[r2SCAN] YSc3GaN5 in R3m, no. 160: low-frequency dielectric constant = 52.4
[PET-OMAD-S (machine-learned potential)] ZrWSi2 in Pmmm: lowest zone-center optical phonon frequency (negative if imaginary) = -152.5 cm-1
[HSE06@PBE] Sn2SSe, sheet, on the lattice of Ge2SSe: computed smallest direct gap = 1.777 eV
[PBE] SrCaTi2O6 in I4mm: mean atomic volume = 12.3 Å^3/atom
[PBE] Li2CS3 in C2/m, no. 12: average electron effective mass = 0.87 m0
[PBEsol] TiSi2C2Sn in P3m1, no. 156: crystallographic density Dx = 4.669 g cm⁻³, average nearest-neighbour interatomic distance = 2.026 angstrom, a = 3.158 angstrom, c lattice constant = 10.16 angstrom, mean distance d_avg of the 3 nearest atoms from the Ti site = 2.628 angstrom
[PBE] δ-HfN: a = 4.544 angstrom, crystallographic density Dx = 13.63 g cm⁻³, average nearest-neighbour interatomic distance = 2.272 angstrom, d_min(Hf–any atom) = 2.272 angstrom; vs measured: a = 4.527 Å (powder X-ray diffraction), density 14.1 g/cm³
[PBEsol] HfFeGe in P-62m, no. 189, ε_biax = -3% in the (10-10) plane: mean atomic volume = 14.2 Å^3/atom
[PBE+U] InCu7O4 in P2/m, no. 10, ε_biax = -1.5% in the (100) plane: average electron effective mass = 0.84 m0
[PBE] ZrWN in P3m1, no. 156: bulk elastic modulus = 231 GPa
[PBE+SOC] ordered CsPbCl1.5Br1.5 in P4mm, no. 99 (remark: doubtful: it includes the strain energy of another functional's geometry): ΔHf = -1.57 eV atom⁻¹
[PBEsol] Te in Pm-3m, no. 221, ε_biax = +1.5% in the (110) plane: crystallographic density Dx = 6.720 g cm⁻³, average nearest-neighbour interatomic distance = 3.141 angstrom, minimum first-shell distance around Te = 3.141 angstrom, d_max from Te to its first coordination shell = 3.199 angstrom, out-of-plane strain ε⊥ for the (110) orientation = -2.205 %; vs measured: unstrained Te (hexagonal A8, P3121): density 6.235 g/cm³ (X-ray)
[vdW-DF] NiVO3 in Cmcm, no. 63: total magnetic moment per atom = 0.49 Bohr magnetons per atom
[PBE] ordered Mg0.5Zn0.5Se in P3m1, no. 156: hole effective mass (harmonic mean over directions) = 0.365 m0, GH = 19.63 GPa, polycrystalline Young's modulus (Hill) = 52.05 GPa, C11 = 77.51 GPa, C12 = 38.30 GPa
[GFN1-xTB (tight binding)] NbW3S4Se4 in P3m1, no. 156: lowest zone-center optical phonon frequency (negative if imaginary) = 10.12 cm-1
[PBEsol] CoFe in Cmm2, no. 35, ε_biax = +4.5% in the (010) plane: d_max from Co to its first coordination shell = 2.526 angstrom, out-of-plane strain ε⊥ for the (010) orientation = -3.495 %